ScNbFe (space group Amm2) / r2SCAN / volume 17 Å³/atom
Mg<sub>5</sub>Pd<sub>2</sub>In<sub>5</sub> (space group C2/m) / r2SCAN / volume 22 Å³/atom
Fr<sub>2</sub>LaF<sub>6</sub> (space group P-62m) / r2SCAN / volume 21 Å³/atom
La<sub>2</sub>S<sub>3</sub> (space group C2/m) / r2SCAN+rVV10 / volume 31 Å³/atom; vs measured: La2S3 (Pnma): volume 25.78 Å³/atom (diffraction)